DFT results

HfV2O6 (C2/m); r²SCAN+U; D_calc: 5.10 g/cm3; decomposition energy (negative if stable): 57 meV per atom
MgRuO4 (P2/c, no. 13), N(i) center; r2SCAN meta-GGA; ΔV_rel(N_i): 16.1 Å3; net spin moment change of the simulation cell after inserting one nitrogen atom: 0.87 μ_B
Lu2V2O7 (P-1, no. 2), neutral v(V) center, V-rich; r²SCAN+U; formation energy: 5.50 eV
Ni8GaAs2(121) slab (Immm, no. 71), no spin; DFT (PBEsol); γ_surf: 1.77 J/m2
Cu2ZnGeTeS3 (Cm); the study of doping limits (r²SCAN, against HSE06's band edges); n-type dopability limit below the conduction-band minimum (CBM): 0.73 eV; p-type pinning level E_pin − E_VBM: -0.11 eV
CuPt-ordered GaAlAs2 (R3m, no. 160); an optimally tuned hybrid (PBE-based, with a spin-orbit correction); calculated lowest direct band gap minus fundamental band gap from the optimally tuned hybrid: 0.00 eV
Ta2Be3(041) slab (Cmcm, no. 63); r2SCAN meta-GGA; γ_surf: 2.99 J/m2
PtBi2 (P31m); r²SCAN+rVV10; volume: 26.0 Å³/atom; vs observed: PtBi2 (Pa-3): volume 25.09 Å³/atom (diffraction)
Hf2Zr3N4 (P-3m1), (10-13) surface; RPBE (remark: on (10−13), next to Zr, at a higher saddle than the lowest, with the bond at 1.86 Å); RPBE energy of the CO dissociation transition state relative to the gas-phase molecule and clean surface: -2.30 eV
CaCrF5 (C2/c, no. 15); r²SCAN+U; largest atomic magnetic moment: 2.37 μ_B; μ_0M_s: 0.00 T; energy by which FM order is favored over the best competing order: -2 meV per magnetic atom
AlGeTe (R-3m, no. 166); r²SCAN+rVV10; D_calc: 4.47 g/cm3; decomposition energy (negative if stable): -36 meV per atom; cohesive energy per atom: 3.77 eV/atom
BaCN2 (I4/mcm); r2SCAN meta-GGA; D_calc: 4.51 g/cm3; decomposition energy (negative if stable): -430 meV per atom; cohesive energy per atom: 5.75 eV/atom; vs observed: BaCN2 (orthorhombic, Pn21a or Pnma): density 3.11 g/cm³ (single crystal, X-ray density, X-ray diffraction)
Hf4ZrN5 (I4/m); r2SCAN meta-GGA; crystal elongation from the Wulff construction: 1; equilibrium crystal shape (ECS) flatness: 1; mean surface energy of the equilibrium morphology: 1.629 J/m2; E_f of a 5 nm nanoparticle: -1.718 eV/atom; sphericity Ψ of the equilibrium particle shape: 0.81
Y5Hf3N8 (R-3m, no. 166); r2SCAN meta-GGA; formation energy from the elements: -1.97 eV/atom
Nb3W5(110) slab (Im-3m, no. 229); r2SCAN meta-GGA; γ_surf: 3.09 J/m2
Fe5GaAl4(001) slab (P4/mmm, no. 123); RPBE; DFT-RPBE adsorption energy E_ads of N: -0.31 eV
Sr4Nb2O9 (P6_3/m, no. 176); HSE06 hybrid DFT; calculated smallest direct gap: 5.52 eV
CrIr2Zn (P4/mmm, no. 123); r2SCAN meta-GGA; formation energy from the elements: -0.25 eV/atom
PmAu5 (F-43m, no. 216); r2SCAN meta-GGA; D_calc: 15.78 g/cm3; decomposition energy (negative if stable): 16 meV per atom; N(E_F): 0.46 per eV per atom
LaZnSn (P6_3/mmc, no. 194); r2SCAN meta-GGA; formation energy from the elements: -0.77 eV/atom
rutile SnO2, Sb(Sn) center; the study of a defect (r²SCAN, against HSE06's band edges); energy of formation of the defect with the Fermi energy at the gap centre, in the growth limit that favours it: -1.49 eV
Bi7CoAl8(BO3)16 (C2, no. 5); r2SCAN meta-GGA; formation energy from the elements: -2.43 eV/atom
MnCo4Ge6 (P-3m1, no. 164); r2SCAN meta-GGA; √⟨v_F²⟩: 3.59 10⁵ m/s
Y6GaTe2S3 (C2/m, no. 12); r²SCAN+rVV10; incompressibility: 77 GPa